DFT results

Task: estimate the GGA-PBEsol result for GaMnSe₂I in P2/m (remark: not the ground state).
Answer: total magnetic moment per atom 0.92 μ_B/atom

Task: estimate the BLYP result for Mo₄ZrTa in F-43m (pressurized to 10 GPa).
Answer: mean density of states in a window of roughly ±0.2 eV centred on EF 0.721 states/eV per atom

Q: What does r²SCAN give for ZnPb₂SeTe₂ in P3m1?
A: The me* is 0.20 m_0.

Q: What does r²SCAN give for TiSe in Pnma?
A: The mean density of states in a window of roughly ±0.4 eV centred on EF is 0.549 states/eV per atom.

Q: What does PBE+D3(BJ) give for AlB₅P₆ in Amm2?
A: The E_form is 0.15 eV per atom.

Q: What does GGA-PBE give for CaCu₂O₂ in I4₁/amd?
A: The me* is 0.26 m_0.

Q: What does SevenNet-l3i5 (machine-learned potential) give for Sn₂PbBaO₆ in P4/mmm (under uniaxial strain of -2% in the [110] direction)?
A: The strain energy is 3.894 meV/atom and the uniaxial stress (tension positive) is -4.356 GPa.

Q: What does Stillinger-Weber (force field) give for ordered HgSe₀.₅Te₀.₅ in P3m1 (under uniaxial strain of +1% in the [11-20] direction)?
A: The atomic volume is 30.9 Å³/atom.

Q: What does GGA-PBE give for ordered Ge₀.₁Si₀.₉ in I-4m2 (under uniaxial strain of -1.6% in the [100] direction) (remark: doubtful)?
A: The me* is 0.27 m_0.

Experimentally, unstrained Ta2O5 (orthorhombic) has a density of 8.02 g/cm³ (theoretical density).
Task: estimate the GGA-PBEsol result for tantala in Cmmm (under uniaxial strain of +0.75% in the [010] direction).
Answer: lattice parameter a 3.829 Å, b 13.12 Å, length of lattice vector c 3.865 Å, mass density 7.560 g/cm^3, nearest-neighbor distance averaged over all atoms 1.938 Å and d_min(Ta–first shell) 1.909 Å

Task: estimate the PET-OMat-S (machine-learned potential) result for VHfS₄ in Pc.
Answer: GH 37.76 GPa, Young's modulus (Voigt–Reuss–Hill average) 99.20 GPa, Poisson's ratio (Hill) 0.314, longitudinal sound velocity vl (polycrystalline) 5.063 km/s, aggregate shear-wave velocity VS 2.638 km/s and elastic Debye temperature θD 333.8 K

Task: estimate the MACE-MPA-0 (machine-learned potential) result for CsKH₆SnO₆ in R3 (biaxially strained by +1% in the (0001) plane).
Answer: atomic volume 12.6 Å³/atom

Q: What does LDA give for ordered Hf₀.₇₅Zr₀.₂₅O₂ in C2/c (remark: doubtful: it includes the strain energy of another functional's geometry)?
A: The ΔE relative to the Amm2 configuration is 0.043 meV/atom.

Q: What does MACE-MPA-0 (machine-learned potential) give for GaSbPAs in R3m?
A: The lowest ω_opt(Γ) (< 0 if imaginary) is 22.00 1/cm.

Task: estimate the MACE-MPA-0 (machine-learned potential) result for WNbMoC₃ in P3m1.
Answer: lowest ω_opt(Γ) (< 0 if imaginary) -74.79 1/cm

Q: What does PET-MAD-S 1.6+D3(BJ) (machine-learned potential) give for ordered Sb₂S₁.₅Se₁.₅ in Pm?
A: The E_form is -0.33 eV per atom.

Task: estimate the SCAN result for Ir₃Ru₂Si₁₀ in I4/mmm.
Answer: mean density of states in a window of roughly ±0.4 eV centred on EF 0.433 states/eV per atom

Task: estimate the GGA-PBE result for ordered Sn₀.₁Ge₀.₇Si₀.₂ in R3m (biaxially strained by +1.5% in the (0001) plane).
Answer: strain energy 4.292 meV/atom and average in-plane normal stress (+ tensile, − compressive) 2.000 GPa

Task: estimate the GGA-PBEsol result for HfSnO2 in P321.
Answer: mean density of states in a window of roughly ±0.4 eV centred on EF 0.415 states/eV per atom

Task: estimate the GGA-PBEsol result for AlTaO4 in C2/c (+2.25% biaxial strain in the (001) plane, other dimensions held) (remark: doubtful).
Answer: me* 2.65 m_0

When In2Au (Fm-3m) is measured, the band gap is 0 eV (a metal, no gap).
Q: What does AM05 give for fluorite-type In₂Au?
A: The calculated VBM–CBM gap is 0.00 eV.

Q: What does GGA-PBE give for AlGa₃In₂N₆ in P3m1 (biaxially strained by -0.8% in the (11-20) plane)?
A: The strain perpendicular to the (11-20) plane is 0.578 %.

Q: What does GGA-PBEsol give for a two-dimensional (2D) nanosheet of TiSSe (remark: doubtful)?
A: The valence band maximum below the vacuum level is 6.21 eV.

Task: estimate the rigid-ion Morse (force field) result for ordered Ge₀.₂₅Si₀.₇₅O₂ in Cmmm (biaxially strained by +1.5% in the (010) plane) (remark: without LO-TO splitting).
Answer: maximum zone-center phonon frequency (no LO-TO splitting) 1001 1/cm

In the lab, SnNi (phase not stated) shows a formation enthalpy of -62.7 kJ/mol (298 K).
Q: What does LDA give for SnNi in Pnma (remark: doubtful: it includes the strain energy of another functional's geometry)?
A: The E_form is -0.27 eV per atom.

In experiments on Si (Fd-3m) at ambient pressure, the volume is 20.02 Å³/atom (diffraction).
Q: What does PBE+D3(BJ) give for diamond-structure silicon (pressurized to 8 GPa)?
A: The atomic volume is 18.5 Å³/atom.

Task: estimate the GGA-PBEsol result for Ni₆Si₂Ge in P-6 (pressurized to 5 GPa).
Answer: calculated VBM–CBM gap 0.00 eV

Q: What does GGA-PBEsol give for WLaAs₃ in R-3c (remark: doubtful)?
A: The mean density of states in a window of roughly ±0.2 eV centred on EF is 0.457 states/eV per atom.

Q: What does LDA give for Sn₂Ag₃Ni₃ in P-4m2?
A: The calculated VBM–CBM gap is 0.00 eV.

Q: What does GGA-PBEsol give for ordered Hf₀.₁₂₅Ti₀.₈₇₅Si in Pm (under uniaxial strain of +1% in the [010] direction)?
A: The atomic volume is 14.9 Å³/atom.

Q: What does MACE-MPA-0 (machine-learned potential) give for ordered Sn₀.₂₅Ge₀.₇₅ in Cm?
A: The atomic volume is 26.1 Å³/atom.

Task: estimate the GGA-PBEsol result for In2NAs in P3m1 (+1% biaxial strain in the (0001) plane, other dimensions held).
Answer: mean density of states in a window of roughly ±0.2 eV centred on EF 0.194 states/eV per atom, strain energy 2.109 meV/atom and average in-plane normal stress (+ tensile, − compressive) 1.592 GPa